Calculated properties

* HfV3P2 (I4mm, No. 107): HSE12s near-Fermi-level density of states (DOS, window half-width ≈ 0.2 eV) 0.466 states/eV per atom
* MgYAuAg (F-43m): LDA near-Fermi-level density of states (DOS, window half-width ≈ 0.2 eV) 0.609 states/eV per atom, mean Fermi speed 5.973 10⁵ m/s, G_Hill 20.73 GPa, VRH Young's modulus 57.95 GPa, elastic modulus C11 120.1 GPa, elastic modulus C12 82.05 GPa
* Ga2Al2P3Sb (Cmm2, No. 35): vdW-DF3-opt2 directionally averaged hole effective mass (harmonic mean) 0.206 m0
* Mg2Co3Ga (R-3m, No. 166), +2% biaxial strain in the (0001) plane, other dimensions held: r2SCAN magnetic moment 0.71 μB per atom
* Ge2STeSe2 (Cm): RPA@r2SCAN (remark: doubtful: it includes the strain energy of another functional's geometry) formation enthalpy -0.21 eV/atom
* YRhP (P-62m, No. 189): HSE06 near-Fermi-level density of states (DOS, window half-width ≈ 0.2 eV) 0.491 states/eV per atom
* rock-salt ZnO: LDA volume 9.4 Å³ per atom; vs measured: ZnO (P63mc): volume = 11.90 Å³/atom (298 K, diffraction)
* Hf2As2Se (P-3m1, No. 164): PBEsol volume 21.4 Å³ per atom
* Ti3NbCN3 (R3m, No. 160): LDA (remark: doubtful: it includes the strain energy of another functional's geometry) formation enthalpy -1.75 eV/atom
* TiZnGa (P-6m2, No. 187): r2SCAN volume 15.1 Å³ per atom
* Zr2Zn2GaSn (P-6m2, No. 187): PET-OMAD-S (machine-learned potential) (remark: without LO-TO splitting) highest optical phonon frequency at Γ 251 cm⁻¹
* Ti5VC3 (P31m, No. 157): r2SCAN volume 12.8 Å³ per atom
* TiNbSiGe (Pmm2, No. 25): r2SCAN near-Fermi-level density of states (DOS, window half-width ≈ 0.2 eV) 0.552 states/eV per atom, mean Fermi speed 4.911 10⁵ m/s, isotropically averaged Drude plasma energy 5.502 eV, bulk resistivity × MFP, directional mean 10.34 10⁻¹⁶ Ω m²
* K2CoF2Br2 (C2/m, No. 12), +1% biaxial strain in the (001) plane: r2SCAN lowest zone-center optical phonon frequency (negative if imaginary) 67.69 cm⁻¹
* ZrReS2Te2 (P3m1, No. 156): rev-vdW-DF2 (remark: without LO-TO splitting) highest optical phonon frequency at Γ 348 cm⁻¹
* Al2B3P5 (Imm2, No. 44): r2SCAN theoretical minimum vertical band gap 0.507 eV
* Zr2TaRu6Al3 (Cmmm): r2SCAN (remark: without LO-TO splitting) highest optical phonon frequency at Γ 360 cm⁻¹
* CaTiN2 (I-42d, No. 122): r2SCAN static dielectric constant ε0 16.5
* YGaH6 (R-3m): HSE12s theoretical VBM–CBM gap 0.00 eV
* Au2CdGeTe4 (I-42m, No. 121): PBEsol (remark: without LO-TO splitting) highest optical phonon frequency at Γ 205 cm⁻¹
* SnCSi6 (Cm, No. 8): r2SCAN theoretical density 3.301 g/cm^3, average nearest-neighbour interatomic distance 2.166 Å, lattice constant a 12.55 Å, cell parameter along the b axis 3.731 Å, c-axis length 6.528 Å, cell angle beta (conventional cell) 99.86 degrees
* Cd4Hg3S6Se (R3m, No. 160), at 4 GPa: HISS+SOC theoretical VBM–CBM gap 1.02 eV
* HgSbO2I (P2_1/m, No. 11): PBEsol lowest zone-center optical phonon frequency (negative if imaginary) 22.34 cm⁻¹
* Si (Ia-3): r2SCAN lowest zone-center optical phonon frequency (negative if imaginary) 174.4 cm⁻¹
* Ag2In (Fd-3m, No. 227): HSE06 lowest zone-center optical phonon frequency (negative if imaginary) -46.18 cm⁻¹
* CdHg2Zn3Te6 (P3m1): PBEsol+U (remark: doubtful: the gap is so narrow that the bands may be crossed or inverted) theoretical VBM–CBM gap 0.07 eV
* PdWP2 (P6_3/mmc, No. 194): PET-OMat-S (machine-learned potential) formation enthalpy -0.37 eV/atom
* Pt3Au6ZnHg2 (Cmm2, No. 35), -1% biaxial strain in the (100) plane: GAM volume 18.2 Å³ per atom
* Na2Ga2OSe3 (C2, No. 5): HSE06 (remark: without LO-TO splitting) highest optical phonon frequency at Γ 630 cm⁻¹
* Sc2VC2 (C2/c): PBEsol resistivity ρ at 300 K 37.3 micro-ohm cm
* Zr2Ge (P4/nmm): vdW-DF2 formation enthalpy -0.48 eV/atom
* Ga2AlAsSb2 (Imm2, No. 44), on the lattice of Ga2AlPSb2: r2SCAN average nearest-neighbour interatomic distance 2.497 Å, average of the 4 shortest interatomic distances from the As site 2.454 Å